* MgSiO3 (R3c): RPBE volume 8.9 Å3/atom [lab value: MgSiO3 (Pbca): volume = 10.42 Å³/atom (diffraction)]
* ordered Mg₀.₄Zn₀.₆S₀.₈Se₀.₂ (R3m, No. 160): PET-OMAD-S (machine-learned potential) VRH shear modulus G 23.86 GPa, Hill Young's modulus E_H 63.70 GPa, c11 104.5 GPa, c12 47.23 GPa, c13 40.71 GPa, c33 112.9 GPa
* RhO₂ (Fm-3m, No. 225): MACE-MPA-0 (machine-learned potential) volume 9.6 Å3/atom
* ordered In₀.₅Sc₀.₅N (P4/mmm, No. 123): LDA c33 335.4 GPa, c44 133.1 GPa, ν_VRH 0.247, polycrystalline longitudinal sound velocity 7.518 km/s, speed of sound (shear waves, polycrystal) 4.359 km/s, Debye characteristic temperature from elastic data 634.6 K
* Ga₅InP₃As₃ (P3m1, No. 156), pressurized to 1.5 GPa: PBE effective mass of electrons 0.05 m_0
* CuLa₂S₄ (I4/mmm, No. 139): PBE+D3(BJ) near-Fermi-level density of states (DOS, window half-width ≈ 0.2 eV) 0.186 states/eV per atom
* CdNiO2 (P3m1): r2SCAN magnetization M 0.51 μB per atom
* IrRu₃ (P-6m2, No. 187): PBEsol (remark: doubtful) near-Fermi-level density of states (DOS, window half-width ≈ 0.2 eV) 0.751 states/eV per atom, Fermi velocity averaged over the Fermi surface 6.130 10⁵ m/s, orientationally averaged unscreened plasma frequency 7.996 eV, intraband plasma energy for polarisation parallel to the basal plane 8.356 eV, intraband plasma energy for polarisation parallel to the c axis 7.222 eV, resistivity–mean free path product in the basal plane 5.013 10⁻¹⁶ Ω m²